Within GGA-PBEsol, the point defect v_S⁰ in STi in P6̄m2, No. 187 (calculated in a cell of 36 atoms) (remark: doubtful: the average over energy may be far from the value at the Fermi level itself, and can even change the other way) is found to have an electronic DOS in a window of about ±0.4 eV centered on the Fermi energy of 0.419 states/eV per atom.
Within GW (G0W0 from PBE), Al₂AsIn₂P₃ in Pmm2, No. 25 is found to have a calculated VBM–CBM gap of 1.90 eV.
Within PBE+D3, BrCl₂ISr₂ (112̄0) in R3m, No. 160 (4.8-Å-thick slab) is found to have an IP of 6.35 eV.
Within WC, HfN₃Zr₂ in I4/mmm, No. 139 is found to have an electronic DOS in a window of about ±0.2 eV centered on the Fermi energy of 0.317 states/eV per atom.
Vanadium replacing Ti in AsClTi in P3m1, No. 156 (doped at 1 in 9, biaxially strained by -1% in the (0001) plane) was studied in MACE-MPA-0 (machine-learned potential) (remark: doubtful: it includes the strain energy of another functional's geometry), where its ΔE_sub equals 0.97 eV.
A 2D form of SSb₂SeTe in P2₁/m, No. 11 (1 layer thick) was studied in HSE06 hybrid DFT, where its calculated E_g (direct) equals 1.305 eV.
N substituting for C in Zr2InC MAX phase in P63/mmc (1 in 8) was studied in LAK, where its electronic DOS in a window of about ±0.4 eV centered on the Fermi energy equals 0.272 states/eV per atom.
Within GGA-PBEsol, a (100) surface slab of N₂ScY (roughly 8 Å in thickness, a {110} face of the cubic parent, outermost yttrium substituted with gallium) is found to have an IP of 4.48 eV.
Within GGA-PBEsol, the point defect Al_Au⁰ in Al₂Au in I4/mcm, No. 140 (calculated in a cell of 24 atoms) is found to have a mean outward displacement of first-shell atoms from the defect site of 0.014 Å and a maximum displacement of a host atom from its unrelaxed position of 0.165 Å.
The point defect v_Se⁰ in Pb₄S₃Se in Pm3̄m, No. 221 (calculated in a cell of 32 atoms) was studied in GGA-PBE (remark: doubtful: the moment doesn't fit the electron count, so bands are partly filled on this k-mesh), where its net spin magnetic moment per cell equals 0.747 μ_B and its maximum site-projected spin moment equals 0.037 μ_B.
Within PBE+D3, a neutral N interstitial in beta-Ge3N4 in P63/m (28-atom cell) is found to have a net spin magnetic moment per cell of 1 μ_B and a maximum site-projected spin moment of 0.786 μ_B.
Within GGA-PBE, the (11-20) surface of MgZnO2 in P3m1 (8.2 Å film) is found to have an average nearest-neighbour interatomic distance of 1.944 Å, a film thickness measured between the outermost atomic centers of 6.644 Å and a minimum nearest-neighbour distance of 1.886 Å.
Within HSE06@PBE, AlGaN₂ in Cm, No. 8 (-1% biaxial strain in the (112̄0) plane) is found to have a calculated maximum gap around the Fermi energy of 4.311 eV and a calculated HOMO-LUMO energy gap ΔE_HL of 4.311 eV.
Within GGA-PBE, Li2KAgF4 in I-4 is found to have a ρ of 3.467 g/cc, an average nearest-neighbour interatomic distance of 2.047 Å, a length of lattice vector a of 5.541 Å, an average distance from Ag to its 4 nearest neighbors of 2.385 Å and an average distance from K to its 4 nearest neighbors of 2.630 Å.
The point defect v_Si⁰ (site 2 of 4) in Ge₂Si in P3m1, No. 156 (supercell size: 36 atoms, chemical potential limit: Si-rich) was studied in DFT-LDA (remark: doubtful: it includes the strain energy of another functional's geometry), where its energy of formation equals 2.88 eV.
Within PBE0@PBE, a 2D form of tungstenite (S₂W) in P6₃/mmc, No. 194 (2 layers thick) is found to have a calculated VBM–CBM gap of 2.64 eV. Measurements on S2W (monolayer 1H, P63/mmc) find an optical gap of 2.1 eV (monolayer, 78 K, photoluminescence).
Within MACE-MPA-0 (machine-learned potential), Mg₂N₄SiSn in I4̄, No. 82 is found to have a cell volume per atom of 12.6 Å³ per atom.
F substituting for O (site 1 of 2) in YScO3 in R32 (1 in 18) was studied in HSE06 hybrid DFT, where its calculated maximum gap around the Fermi energy equals 5.665 eV, its calculated HOMO-LUMO energy gap ΔE_HL equals 0.000 eV, its net spin magnetic moment per cell equals 1 μ_B and its maximum site-projected spin moment equals 0.174 μ_B. When YScO3 (amorphous) is measured, the band gap is 6.0 eV (film).
Within DFT-LDA, a 2D form of MoSTe in P6₃mc, No. 186 (2 layers thick) (remark: doubtful: so small a gap may close between the k-points) is found to have a calculated VBM–CBM gap of 0.02 eV.
Within GGA-PBE, delta′-NNb in P6₃/mmc, No. 194 is found to have an electronic DOS in a window of about ±0.2 eV centered on the Fermi energy of 0.205 states/eV per atom and an avg. Fermi velocity v_F of 4.495 10⁵ m/s.
Within HSE06 hybrid DFT, O₂Ti (010) in Pnma, No. 62 (7.5-Å-thick slab) is found to have a calculated VBM–CBM gap of 4.77 eV. Measurements on O2Ti (TiO2(B)) find a band gap of 3.0 eV (n-type).
The (001) surface of HfO2 in Pbca (15.1 Å film) was studied in r2SCAN meta-GGA, where its IP equals 7.51 eV.
Within PET-OMAD-S+D3(BJ) (machine-learned potential), Ge₂S₆Si in C2, No. 5 is found to have a B_0 of 36 GPa.
InGaAlAs3 in P3m1 was studied in GGA-PBEsol, where its length of lattice vector a equals 4.108 Å and its cell parameter along the c axis equals 10.08 Å.